First-principles data

compound & symmetry & case & functional & remark & result & measured \\
\hline
ordered SnS1.5Se0.5 & R-3m & - & PET-OMAD-S+D3(BJ) (machine-learned potential) & - & elastic constant C44 27.48 GPa; Poisson's ratio (Hill average) 0.227; longitudinal speed of sound in a polycrystal 4.108 km/s; transverse speed of sound in a polycrystal 2.441 km/s; elastic Debye temperature 285.2 K & - \\
As2Se3 & C2/m & neutral Se vacancy (site 1 of 3), 30-atom cell, Se-rich & PBE+D3(BJ) & - & formation energy 1.57 eV & - \\
LiGaSSe & Pmn21 & (100) surface, 7.8 Å film & GGA-PBE & - & electron affinity 3.49 eV & - \\
RuNiGe2 & Pmn21 & - & GGA-PBEsol & - & shear modulus (Hill average) 88.23 GPa; Young's modulus (Hill average) 227.8 GPa; Poisson's ratio (Hill average) 0.291; longitudinal speed of sound in a polycrystal 5.735 km/s; transverse speed of sound in a polycrystal 3.114 km/s; elastic Debye temperature 430.0 K & - \\
half-Heusler HfNiSi(110) surface & - & 4.0 Å film & rev-vdW-DF2 & - & ionization potential 4.14 eV & - \\
WN & P3m1 & C substituting for N, under +1.2% of biaxial strain in the (0001) plane, 1 in 18 & optB86b-vdW & doubtful: it includes the strain energy of another functional's geometry & substitution energy -0.37 eV & - \\
Ta2TiMoC2 & P3m1 & W substituting for Ti, 1 in 4 & r²SCAN & - & density of states within about 0.4 eV of the Fermi level 0.356 states/eV per atom & - \\
LaNi2P2 & I4/mmm & (100) surface, 8.0 Å film & GGA-PBE & - & surface energy 1.19 J/m2 & - \\
Hg2GeO4 & Fddd & sheet, 1 layer & PBE+D3(BJ) & - & mean distance to the nearest neighbour 1.834 Å; height between the outermost atoms 2.252 Å; lattice constant a 5.806 Å; lattice constant b 11.42 Å & - \\
La2Pd3PtGa3Al3 & P3m1 & - & GGA-PBE & doubtful: it includes the strain energy of another functional's geometry & formation energy -0.82 eV/atom & - \\
CsRbAu2Se2 & - & (010) film, about 11 Å thick (on the ordered crystal's own axes), with K for the outermost Rb & HSE06@PBE & - & electron affinity 2.34 eV & - \\
SiO2 & P1 & Ge at the Si position (GeSi) (site 2 of 4), 1 in 8 & HSE06@PBE & - & computed widest gap near the Fermi level 6.813 eV; computed gap between filled and empty levels 6.813 eV & undoped SiO2 (hexagonal, P3121): band gap = 8.9 eV (direct) \\
HfZr2Si3N8 & Pm & - & r2SCAN+D3(BJ) & doubtful: it includes the strain energy of another functional's geometry & formation energy -1.24 eV/atom & - \\
WSSe & R3m & isolated sheet, 1 layer & revPBE & - & computed band gap 1.82 eV & WSSe (R3m): optical gap = 1.84 eV (film, 1 layer, photoluminescence band centre) \\
GaAlAsSb & P3m1 & (11-20) surface, 6.2 Å film & LDA & - & surface energy 0.69 J/m2 & - \\
BaGa2As2 & P21/c & (010) surface, 19.7 Å film & PBE+D3(BJ) & - & ionization potential 3.51 eV & - \\
Pt2GeCO2 & Pc & - & GGA-PBEsol & - & lattice constant a 5.271 Å; lattice constant b 5.410 Å; lattice constant c 5.304 Å; density 11.15 g/cm³; mean distance to the nearest neighbour 1.744 Å; β of the conventional cell 93.62 ° & - \\
4H-SiC(10-10) surface & - & 8.0 Å film, hydrogen-capped & HSE06@PBE & - & computed band gap 3.78 eV & bulk SiC (4H, P63mc): band gap = 3.1 eV (298 K) \\
TaNbAsP(010) surface & Imm2 & 5.2 Å film & rev-vdW-DF2 & doubtful: it includes the strain energy of another functional's geometry & surface energy 2.79 J/m2 & - \\
AgInGe2O6 & R-3 & - & PBE+D3(BJ) & doubtful: it includes the strain energy of another functional's geometry & formation energy -1.30 eV/atom & - \\
bcc Nb & - & - & PET-MAD-S 1.6 (machine-learned potential) & - & shear modulus (Hill average) 7.86 GPa; Young's modulus (Hill average) 23.01 GPa; elastic constant C11 142.6 GPa; elastic constant C12 88.74 GPa; elastic constant C44 2.27 GPa & shear modulus = 37.5 GPa (bcc, polycrystal, 298 K, commercial purity), Young's modulus = 104.9 GPa (bcc, polycrystal, 298 K), C11 = 246 GPa (single crystal, 300 K), C12 = 129 GPa (bcc), C44 = 28.7 GPa (bcc, 298 K) \\
Bi2SSeTe & R3m & - & PBE+D3(BJ) & doubtful: the gap is so narrow that the bands may be inverted & electron effective mass 0.14 m_e & - \\
RhCoAl2 & P4/mmm & - & GGA-PBEsol & - & formation energy -0.85 eV/atom & - \\
ZrCuSiAs(100) surface & P4/nmm & 5.5 Å film & RPBE & - & density of states within about 0.2 eV of the Fermi level 0.600 states/eV per atom & - \\
Zr2CN & R-3m & O at the C position (OC), 1 in 7 & SevenNet-0 (machine-learned potential) & - & substitution energy -3.38 eV & - \\
Co4HfZrSi3Ge & Amm2 & - & MACE-MPA-0 (machine-learned potential) & - & volume 13.8 Å³/atom & - \\
γ-InSe & R3m & sheet, 1 layer & r2SCAN+D4 & - & electron affinity 4.23 eV & InSe (layered, R3m): electron affinity = 4.45 eV (few layers) \\
Sc2In2AlN5(010) surface & Imm2 & 4.5 Å film & optB88-vdW & - & ionization potential 4.50 eV & - \\
3C-GaP(110) surface & - & 5.8 Å film & LDA & - & surface energy 1.07 J/m2 & surface energy = 1.9 J/m² (zinc-blende, (110) face) \\
SnGeS2Se2 & C2 & - & GGA-PBEsol & - & lattice constant a 8.155 Å; lattice constant b 9.727 Å; lattice constant c 5.685 Å; density 4.219 g/cm³; mean distance to the nearest neighbour 2.308 Å; mean distance from Ge to its 4 nearest neighbours 2.297 Å & - \\
VCrMo2N4 & P-3m1 & (11-20) surface, 5.6 Å film & revPBE & doubtful & density of states within about 0.2 eV of the Fermi level 0.673 states/eV per atom & - \\
PbSe & - & (110)-cut slab, about 15 Å thick, with Cd for the outermost Pb & LDA & - & ionization potential 5.04 eV & - \\